tetragonal Mn2Sb (P4/nmm): theory against experiment

Lattice constant c
- calculated, LAK: 6.575 Å
- calculated, GGA-PBE: 6.462 Å
- calculated, GGA-PBEsol: 6.196 Å
- calculated, PBE0: 6.552 Å
- calculated, HSE: 6.548 Å
- calculated, r2SCAN0: 6.605 Å
- calculated, BEEF-vdW: 6.608 Å
- calculated, PBE+U: 6.728 Å
- calculated, vdW-DF-cx: 6.305 Å
- calculated, HSEsol: 6.473 Å
- calculated, r²SCAN: 6.504 Å
- calculated, B3LYP: 6.559 Å
- calculated, LDA: 5.848 Å
- calculated, r2SCAN+rVV10: 6.541 Å
- lab: 6.545 Å (295 K, powder X-ray diffraction)

Volume
- calculated, GGA-PBEsol: 15.36 Å³/atom
- calculated, RPBE: 17.55 Å³/atom
- calculated, HSE: 20.3 Å³/atom
- calculated, vdW-DF-cx: 15.71 Å³/atom
- calculated, r2SCAN+rVV10: 18.29 Å³/atom
- calculated, PET-OMATPES (a learned potential that was trained on r2SCAN), at its own relaxed structure and not DFT's: 18.51 Å³/atom
- calculated, PBE0: 20.27 Å³/atom
- calculated, SCAN: 18.11 Å³/atom
- calculated, GGA-PBE: 16.52 Å³/atom
- calculated, vdW-DF3-opt2: 15.91 Å³/atom
- calculated, MACE-MPA-0 (a learned potential that was trained on PBE), at its own relaxed structure and not DFT's: 16.67 Å³/atom
- calculated, LDA: 14.32 Å³/atom
- calculated, r²SCAN: 18.84 Å³/atom
- calculated, B3LYP: 20.89 Å³/atom
- lab: 18.17 Å³/atom (diffraction)

Net moment
- calculated, r2SCANh: 0.297 μB/atom
- calculated, GGA-PBE: 0 μB/atom
- calculated, LDA: 0 μB/atom
- calculated, GGA-PBEsol: 0 μB/atom
- calculated, vdW-DF-cx: 0.467 μB/atom
- calculated, PBE0: 0.31 μB/atom
- calculated, PBE+D3: 0.46 μB/atom
- calculated, rVV10: 0 μB/atom
- calculated, HSEsol: 0.297 μB/atom
- calculated, r²SCAN: 0.29 μB/atom
- calculated, vdW-DF2: 0.417 μB/atom
- calculated, HSE: 0.29 μB/atom
- calculated, r2SCAN+rVV10: 0.307 μB/atom
- calculated, r2SCAN0: 0.31 μB/atom
- lab: 0.633 μB (saturation moment per atom)

Lattice constant a
- calculated, optB88-vdW: 3.926 Å
- calculated, GGA-PBEsol: 3.856 Å
- calculated, PBE0: 4.308 Å
- calculated, MS2: 3.905 Å
- calculated, HSE: 4.313 Å
- calculated, BEEF-vdW: 4.022 Å
- calculated, r²SCAN: 4.177 Å
- calculated, optB86b-vdW: 3.889 Å
- calculated, SCAN: 4.108 Å
- calculated, revPBE+D3: 3.847 Å
- calculated, BLYP: 4.027 Å
- calculated, LDA: 3.833 Å
- calculated, LAK: 4.318 Å
- calculated, GGA-PBE: 3.91 Å
- lab: 4.077 Å (tetragonal Cu2Sb-type, powder, 300 K, XRD Rietveld refinement)
- lab: 4.1 Å

Density
- calculated, r²SCAN: 6.8 g/cm³
- calculated, GGA-PBE: 7.746 g/cm³
- calculated, r2SCAN+rVV10: 7.01 g/cm³
- lab: 7 g/cm³
- lab: 6.99 g/cm³ (tetragonal)

Formation energy
- calculated, r²SCAN: -0.17 eV/atom
- calculated, vdW-DF-cx: 0.042 eV/atom
- calculated, RPBE: -0.01 eV/atom
- calculated, optB88-vdW: 0.067 eV/atom
- calculated, PBE0: -0.222 eV/atom
- calculated, SCAN: -0.103 eV/atom
- calculated, HSE: -0.207 eV/atom
- calculated, GGA-PBE: 0.061 eV/atom
- calculated, PET-OMATPES (a learned potential that was trained on r2SCAN), at its own relaxed structure and not DFT's: -0.225 eV/atom
- calculated, vdW-DF3-opt2: 0.064 eV/atom
- calculated, LDA: 0.144 eV/atom
- calculated, r2SCAN+D4: -0.178 eV/atom
- calculated, GGA-PBEsol: 0.103 eV/atom
- calculated, r2SCAN+rVV10: -0.177 eV/atom
- lab: -7.8 kcal/mol, or -0.113 eV/atom (formation enthalpy, 298 K)
- lab: -27.6 kJ/mol, or -0.09535 eV/atom (formation enthalpy, powder, 298 K, high-temperature direct synthesis calorimetry)